| formula | space group | system | functional | remark | result | lab value |
|---|---|---|---|---|---|---|
| tetragonal Al2 Mo1 | No. 139 | - | DFT (r2SCAN) | - | N(E) within ~0.2 eV of EF 0.860 states/eV per atom; average Fermi velocity 3.231 10⁵ m/s | - |
| CaMgNH | I41md | -1.5% biaxial strain in the (100) plane | DFT (LDA) | - | cell volume per atom 12.6 Å³ per atom | - |
| Pt3NiSi4 | Cmc21 | - | SevenNet-0 (machine-learned potential) | without LO-TO splitting | highest phonon wavenumber at q = 0 (without LO–TO splitting) 354 cm-1 | - |
| cubic Ba1 O6 Pb1 Sr1 Ti1 | No. 216 | - | DFT (PBEsol) | - | directionally averaged hole effective mass (harmonic mean) 1.112 m_e | - |
| tetragonal Ca1 Hf1 O2 S1 | No. 123 | - | SevenNet-l3i5 (machine-learned potential) | - | C44 34.71 GPa; Voigt-Reuss-Hill Poisson ratio ν_VRH 0.265; longitudinal sound speed in the polycrystalline material 6.017 km s⁻¹; speed of sound (shear waves, polycrystal) 3.404 km s⁻¹; ΘD (elastic) 436.6 K | - |
| rhombohedral Co1 Mn1 Se2 Zr2 | No. 160 | - | DFT (LDA) | doubtful: it includes the strain energy of another functional's geometry | E_f -0.60 eV atom⁻¹ | - |
| orthorhombic C2 Mo3 | No. 62 | - | MACE-MPA-0 (machine-learned potential) | - | cell volume per atom 11.1 Å³ per atom | - |
| orthorhombic Hf1 N5 Nb1 Ti2 Zr1 | No. 44 | -1% uniaxial strain along [010] | DFT (r2SCAN) | - | largest Hf–ligand distance in the first coordination shell 2.255 Å; average lateral strain 0.186 % | - |
| monoclinic Ir1 Pt1 | No. 12 | - | DFT (PBE) | - | minimum first-shell distance around Pt 2.727 Å; largest Pt–ligand distance in the first coordination shell 2.811 Å | - |
| trigonal C2 Hf1 Si1 Ta2 | No. 156 | +1.5% shear strain between [0001] and [1-100] | DFT (PBE) | - | average nearest-neighbour interatomic distance 2.293 Å; minimum first-shell distance around Si 2.689 Å; largest Si–ligand distance in the first coordination shell 2.872 Å | - |
| TiNbGe2Si2 | F222 | - | PET-OMAD-S (machine-learned potential) | - | lowest q = 0 optical phonon frequency ν_opt (minus sign if imaginary) 132.5 cm-1 | - |
| Ruddlesden–Popper Sr3Ti2O7 | - | -2.4% uniaxial strain along [110] | DFT (PBE) | - | cell volume per atom 13.1 Å³ per atom | unstrained Sr3Ti2O7 (I4/mmm): volume = 12.92 Å³/atom (diffraction) |
| hexagonal As1 Fe1 | No. 194 | started as P63/mmc | DFT (PBEsol) | - | cell volume per atom 13.5 Å³ per atom | As1 Fe1 (Pnma): volume = 13.81 Å³/atom (diffraction) |
| CsCl-type HfOs | - | -2% biaxial strain in the (111) plane | rev-vdW-DF2 | - | N(E) within ~0.2 eV of EF 0.145 states/eV per atom; E_strained − E_unstrained 17.90 meV/atom; average in-plane normal stress (+ tensile, − compressive) -8.675 GPa | - |
| LaFe3Si2 | P6/mmm | - | DFT (PBE) | not the ground state | E_f -0.42 eV atom⁻¹ | - |
| Li6CoCl8 | Fm-3m | - | DFT (r2SCAN) | doubtful | N(E) within ~0.4 eV of EF 0.256 states/eV per atom; spin polarisation near the Fermi level -99.88 % | - |
| trigonal Nb2 O9 Sr3 Zn1 | No. 164 | - | DFT (PBE) | - | calculated Eg^dir 3.114 eV | - |
| orthorhombic As1 Bi1 Mg5 P2 Zn1 | No. 38 | on the lattice of Cd5ZnP2BiAs | hybrid DFT (HSE06) | - | calculated Eg^dir 0.985 eV | - |
| tetragonal Mn4 O6 Sr1 | No. 115 | - | PBE+U | - | a-axis lattice constant 4.069 Å; length of lattice vector c 8.106 Å | - |
| trigonal C1 N1 Nb1 V1 | No. 156 | - | PET-OMAD-S (machine-learned potential) | - | C44 159.2 GPa | - |
| Te2SiO6 | P21/c | - | DFT (PBEsol) | - | cell volume per atom 13.6 Å³ per atom | - |
| trigonal Cr1 Mo1 N2 | No. 156 | P3m1 order with 12% unlike pairs | DFT (r2SCAN) | doubtful | calculated bandgap energy 0.00 eV | - |
| rhombohedral Au5 Sb1 | No. 155 | -1.6% biaxial strain in the (0001) plane | DFT (PBEsol) | - | a-axis lattice constant 5.102 Å; length of lattice vector c 14.35 Å; crystallographic density Dx 17.04 g cm⁻³; average nearest-neighbour interatomic distance 2.900 Å; out-of-plane strain ε⊥ for the (0001) orientation 2.390 % | - |
| AgCuCl2 | P-4m2 | - | PET-MAD-S 1.6+D3(BJ) (machine-learned potential) | - | E_f -0.45 eV atom⁻¹ | - |
| orthorhombic O6 Pb1 Sr1 Ti2 | No. 38 | - | DFT (r2SCAN) | doubtful | directionally averaged hole effective mass (harmonic mean) 0.992 m_e | - |
| orthorhombic B4 Fe3 Ni1 | No. 44 | - | DFT (PBEsol) | - | N(E) within ~0.2 eV of EF 0.534 states/eV per atom; spin polarisation near the Fermi level -54.46 %; largest local magnetic moment (spin contribution) 1.347 μ_B | - |
| trigonal As1 F1 Mg1 Zn1 | No. 156 | at 4 GPa | DFT (PBEsol) | - | lowest q = 0 optical phonon frequency ν_opt (minus sign if imaginary) -119.3 cm-1 | - |
| N1 Ti1 | - | -0.75% uniaxial strain along [111] | rev-vdW-DF2 | - | cell volume per atom 9.5 Å³ per atom | unstrained N1 Ti1 (Fm-3m): volume = 9.49 Å³/atom (diffraction) |
| tetragonal Ba2 O6 Ti1 Zr1 | No. 99 | - | DFT (PBEsol) | - | cell volume per atom 13.7 Å³ per atom | - |
| mullite-type Bi2Al4O9 | - | - | HSE06@PBE | - | calculated bandgap energy 3.99 eV | - |
| orthorhombic Co1 F4 Ni1 | No. 65 | - | DFT (PBE) | - | largest Ni–ligand distance in the first coordination shell 2.047 Å | - |
| trigonal Bi5 Sb1 Se6 | No. 156 | - | SevenNet-0+D3(BJ) (machine-learned potential) | - | lowest q = 0 optical phonon frequency ν_opt (minus sign if imaginary) 18.26 cm-1 | - |